Crystal; Space group; System; lab value; Functional; Cell volume per atom [A^3/atom]
Sc₂Se₃; #12; -; -; r2SCANh; 24.3
Mg5ZnTe6; P-31m; +2% uniaxial strain along [0001]; -; r2SCAN+rVV10; 25.9
TiS; #194; -; volume 15.18 Å³/atom (diffraction); PET-MAD-S 1.6 (machine-learned potential); 14.9
Zr₄PdAu; #65; -; -; DFT-PBEsol; 20.0
IrRhP2S2; P21; -; -; MACE-MPA-0 (machine-learned potential); 15.7
B-V2O5; C2/c; +4.5% biaxial strain in the (010) plane; unstrained V2O5 (Pmmn): volume 12.91 Å³/atom (diffraction); DFT-PBEsol; 10.7
CaAgSeCl; R-3m; -; -; HSE06+D3; 24.7
Cd₈S₆SeTe; #160; under uniaxial strain of +2% in the [0001] direction; -; PET-OMAD-S (machine-learned potential); 26.4
NaBaSrO₆I; #216; -; -; r2SCANh+SOC; 13.8
Mg₂CuGaTe₄; #121; -; -; DFT-PBEsol; 30.0
Ga₃PSb₂; #156; -; -; DFT (LDA); 25.0
Zr₂AgZn; #123; -; -; TPSS; 18.8
Sn₂PbSTe₂; #8; -; -; DFT-PBEsol; 29.1
Hf₂TiAg; #123; -; -; hybrid DFT (HSE06); 19.8
ordered Hf₁.₅Ti₀.₅Sn; #42; -; -; OFR2; 21.0
Ga₂S₂Se; #44; -; -; DFT (r2SCAN); 22.9
Ga3AlP2As2; R3m; +1% biaxial strain in the (11-20) plane; -; DFT (LDA); 21.3
RuPt2Al4; R-3m; -1% uniaxial strain along [0001]; -; PET-OMAD-S (machine-learned potential); 14.9
ordered Ge₀.₆₂₅Si₀.₃₇₅; #6; ε_biax = +3.6% in the (001) plane; -; DFT (r2SCAN); 23.0
BaAuGe₃; #107; -; -; rev-vdW-DF2; 23.8
VIr3; Pm-3m; +3% uniaxial strain along [001]; unstrained VIr3 (Pm-3m): volume 13.83 Å³/atom (diffraction); WC; 13.9
Ga₃Al₂N₂P₃; #160; -; -; HSE12s; 16.4
IrAl3; P-3m1; -; -; revTPSS; 15.1
NbNi₃; #223; -; NbNi3 (Pmmn): volume 12.44 Å³/atom (diffraction); DFT (r2SCAN); 12.3